Formula	Symmetry	System	experiment	Theory	Theoretical band gap [eV]
YSn3	Pm-3m	(111) surface, 8.0 Å film	-	PBEsol+SOC	0.00
MoTeSe	C2/m	two-dimensional structure, 2 layers thick	-	GLLB-SC	1.64
ScInO3	C2/m	(100) surface, 11.5 Å film	-	LDA	2.24
orthorhombic silver(II) fluoride	-	two-dimensional structure, 1L	bulk AgF2 (alpha-AgF2, Pbca): band gap 2.2 eV (ceramic, spectroscopic ellipsometry)	PBE+D3(BJ)	0.00